We ran PET-OMat-S (machine-learned potential) on BiPb2AsS6 [C2/m, No. 12] and found that its volume per atom is 25.0 Å3/atom.
We ran DFT (LDA) on layered NbLiO2 (at 4.5 GPa) and found that its volume per atom is 8.9 Å3/atom. As measured, NbLiO2 (P63/mmc) at ambient pressure has a volume of 9.66 Å³/atom (diffraction).
When PbRu3O8 [Cmmm] is calculated with DFT-PBEsol, the volume per atom is 11.5 Å3/atom.
We ran MACE-MPA-0 (machine-learned potential) on SnZrPb2O6 [R3m, No. 160] and found that its volume per atom is 14.8 Å3/atom.
When Sn2Sr [P4332, No. 212] is calculated with PET-MAD-S 1.6 (machine-learned potential), the volume per atom is 34.6 Å3/atom.
We ran PET-OMAD-S (machine-learned potential) on Sn2LaKTe6 [P4/mmm, No. 123] and found that its volume per atom is 36.6 Å3/atom.
We ran DFT-PBEsol on ordered Ba0.5Sr0.5TiO3 [P4/mmm, No. 123] (remark: doubtful: the cells may differ in a second way, such as a distortion that only some of them made, so their differences needn't come from the stated change) and found that its volume per atom is 12.2 Å3/atom.
When ordered InP0.8As0.2 [Imm2, No. 44] (-1.5% uniaxial strain along [010]) is calculated with PBE+D4, the volume per atom is 26.2 Å3/atom.
When Ge2Y2Te5 [P-3m1] (-1% uniaxial strain along [1-100]) is calculated with rev-vdW-DF2, the volume per atom is 30.7 Å3/atom.
When PdCoSi2 [P21/m] (+2.25% uniaxial strain along [100]) is calculated with PET-OMAD-S (machine-learned potential), the volume per atom is 13.0 Å3/atom.
We ran DFT-PBE on MoP [F-43m, No. 216] and found that its volume per atom is 19.9 Å3/atom. Experiment gives MoP (P-6m2) a volume of 14.35 Å³/atom (diffraction).
When InLaSb [I41md, No. 109] (at 2 GPa) is calculated with DFT-r2SCAN, the volume per atom is 30.1 Å3/atom.
When Cr3Ge [Pm-3m, No. 221] (-2.25% biaxial strain in the (111) plane) is calculated with DFT-PBEsol, the volume per atom is 11.6 Å3/atom.
We ran DFT-PBEsol on HfSiO4 [Fmmm, No. 69] and found that its volume per atom is 23.5 Å3/atom. When HfSiO4 (I41/amd) is measured, the volume is 10.73 Å³/atom (diffraction).
When ordered Sc0.5Ga0.5N [R-3m, No. 166] is calculated with DFT-PBE, the volume per atom is 10.7 Å3/atom.
When CaFCl [P63/mmc] is calculated with DFT-PBE, the volume per atom is 18.7 Å3/atom. Experimentally, CaFCl (P4/nmm) has a volume of 17.23 Å³/atom (diffraction).
When ordered CdS0.5Se0.5 [Cm, No. 8] (Cm order with 56% unlike pairs) is calculated with Stillinger-Weber (force field), the volume per atom is 26.2 Å3/atom.
When Ti2AlAgO6 [P4/mmm, No. 123] is calculated with SevenNet-0 (machine-learned potential), the volume per atom is 11.2 Å3/atom.
When AgMo [Cmmm, No. 65] is calculated with AM05, the volume per atom is 15.8 Å3/atom.
We ran DFT-PBEsol on AgCuBr2 [P-4m2, No. 115] and found that its volume per atom is 25.1 Å3/atom.
When NbLi6AsO8 [P2, No. 3] is calculated with DFT-PBEsol, the volume per atom is 8.9 Å3/atom.
We ran DFT-r2SCAN on CuPt-ordered Ga0.5Al0.5As (at 0.5 GPa) and found that its volume per atom is 22.7 Å3/atom.
We ran DFT-PBEsol on Mo3W4N7 [P-6m2, No. 187] (P-6m2 order with 7% unlike pairs) and found that its volume per atom is 10.0 Å3/atom.
When AgScOS [I-4m2, No. 119] is calculated with SevenNet-l3i5 (machine-learned potential), the volume per atom is 16.2 Å3/atom.
We ran DFT-PBE on rock-salt NbC (-0.8% biaxial strain in the (001) plane) and found that its volume per atom is 11.1 Å3/atom. Measurements on unstrained NbC (Fm-3m) find a volume of 11.16 Å³/atom (diffraction).
We ran DFT-PBEsol on MnCr2Sb3 [P-3m1, No. 164] (+1% biaxial strain in the (0001) plane) and found that its volume per atom is 19.3 Å3/atom.
When AgYSTe [Pmm2, No. 25] (+2% biaxial strain in the (001) plane) is calculated with DFT (LDA), the volume per atom is 24.2 Å3/atom.
We ran PET-MAD-S 1.6 (machine-learned potential) on RuCuAl [F-43m] (+3% biaxial strain in the (111) plane) and found that its volume per atom is 15.1 Å3/atom.
We ran MACE-MPA-0 (machine-learned potential) on YLa3O6 [R-3, No. 148] (-3% biaxial strain in the (0001) plane) and found that its volume per atom is 17.4 Å3/atom.
When cubic TiPbO3 [Pm-3m, No. 221] is calculated with DFT-PBEsol, the volume per atom is 12.0 Å3/atom. Measurements on TiPbO3 (P4mm) find a volume of 12.67 Å³/atom (158 K, diffraction).
When ordered GaP0.25As0.5Sb0.25 [Pm, No. 6] is calculated with DFT-PBE, the volume per atom is 24.4 Å3/atom.
When ordered Hf0.25Zr0.25Ti0.5Si [Pmmm, No. 47] (at 12 GPa) is calculated with PET-OMAD-S (machine-learned potential), the volume per atom is 14.4 Å3/atom.